First-principles data

When BaRhAsO6 (space group P312) (constrained to the BaRhSbO6 lattice) is calculated with LDA+SOC, the largest spin moment on one atom is 0.392 μB and the largest orbital moment on one atom, in size is 0.039 μB.

We ran HSE06 on Mg2YIr2 (space group I4/mmm) (remark: without LO-TO splitting) and found that its highest zone-center phonon frequency is 350 cm⁻¹.

When Sb2SSeTe (space group P21/m) is calculated with HSE06+D3(BJ), the theoretical band gap is 0.21 eV.

When VWRuC (space group P-6m2) is calculated with OFR2, the volume is 12.0 Å³ per atom.

We ran PET-OMAD-S (machine-learned potential) on Pt5Ge (space group P-1) and found that its volume is 15.0 Å³ per atom.

We ran r2SCAN on CsRb3K2As2 (space group P3m1) (at 3 GPa) and found that its volume is 35.5 Å³ per atom.

We ran HSE03 on Ni2Cd3 (space group P-3m1) (constrained to the Pd2Cd3 lattice) (remark: without LO-TO splitting) and found that its highest zone-center phonon frequency is 150 cm⁻¹.

When ZrSi3C4 (space group R3m) is calculated with r2SCAN, the mean electron effective mass is 0.59 electron masses.

We ran MACE-MPA-0 (machine-learned potential) on W2RhCuAl8 (space group P312) and found that its shear modulus (Hill average) is 49.17 GPa, its Young's modulus (Hill average) is 132.2 GPa, its elastic constant C11 is 177.9 GPa, its elastic constant C12 is 121.6 GPa, its elastic constant C13 is 103.0 GPa and its elastic constant C33 is 281.1 GPa.

When Pb5Se4Te (space group C2/m) is calculated with HISS, the elastic Debye temperature is 205.7 K.

We ran HSE06 on BaPbSO6 (space group P312) and found that its theoretical band gap is 3.13 eV.

We ran r2SCAN on LaPd2As2 (space group Fmmm) and found that its volume is 19.6 Å³ per atom.

When AlB2N3 (space group P3m1) (at 10 GPa) is calculated with r2SCAN, the volume is 7.2 Å³ per atom.

We ran r2SCAN on KTlSSe (space group I212121) and found that its mean electron effective mass is 0.34 electron masses.

We ran WC on CsLaSTe (space group R3m) and found that its formation energy is -1.67 eV per atom.

When In2Al2PAs3 (space group P-4m2) is calculated with PBEsol, the lowest optical phonon at the zone centre (negative if imaginary) is 54.76 cm⁻¹.

We ran rVV10 on ZrSe5 (space group Cmcm) (-2.4% axial strain in the [001] direction) (remark: without LO-TO splitting) and found that its highest zone-center phonon frequency is 282 cm⁻¹.

When Sb3AsS2Se4 (space group Cm) is calculated with BEEF-vdW, the formation energy is -0.24 eV per atom.

When η-AuSn4 (space group Ccce) is calculated with HISS, the theoretical band gap is 0.00 eV.

We ran PBEsol on MgAg2Zn3 (space group P6/mmm) (remark: without LO-TO splitting) and found that its highest zone-center phonon frequency is 269 cm⁻¹.

When Hf2V2CN3 (space group Cmmm) is calculated with PBEsol, the volume is 10.3 Å³ per atom.

When NbRu2Cu (space group P4/mmm) is calculated with PBEsol, the density of states within about 0.2 eV of the Fermi level is 1.001 states/eV per atom, the mean Fermi velocity is 3.190 10⁵ m/s, the shear modulus (Hill average) is 110.3 GPa, the Young's modulus (Hill average) is 289.7 GPa, the elastic constant C11 is 373.9 GPa and the elastic constant C12 is 171.1 GPa.

We ran SOGGA on Sc2SbTe (space group R-3m) and found that its volume is 24.3 Å³ per atom.

We ran HISS on Hf2RhPt3 (space group P4mm) and found that its bulk modulus is 206 GPa.

When TiAu5 (space group Cmmm) (at 15 GPa) is calculated with HSEsol, the net magnetic moment is 0.18 μB per atom.

When V6PtGa (space group Pm-3) is calculated with r2SCAN, the volume is 13.6 Å³ per atom.

We ran PBEsol on BaAl2Zn2 (space group I4/mmm) and found that its formation energy is -0.25 eV per atom.

When Y3CuZn2 (space group P4/mmm) is calculated with HSE06, the formation energy is -0.34 eV per atom.

When β-cristobalite SiO2 (space group I-42d) (+3.6% shear strain between [110] and [001]) is calculated with non-SCC DFTB (tight binding), the energy relative to the unstrained cell is 1.459 meV/atom and the shear stress is 0.939 GPa.

Experimentally, unstrained PtN2 (Pa-3) has a highest zone-centre phonon of 892 cm⁻¹ (Raman). We ran PBEsol on pyrite-type platinum pernitride (+1.5% [001] uniaxial strain, lateral dimensions fixed) (remark: without LO-TO splitting) and found that its highest zone-center phonon frequency is 901 cm⁻¹.

When K6Cu2IBr3 (space group C2) (on the lattice of K6Au2IBr3) is calculated with r2SCAN, the lowest optical phonon at the zone centre (negative if imaginary) is 44.29 cm⁻¹.

When B1 titanium monocarbide (+1.5% axial strain in the [001] direction) is calculated with LDA (remark: without LO-TO splitting), the highest zone-center phonon frequency is 559 cm⁻¹.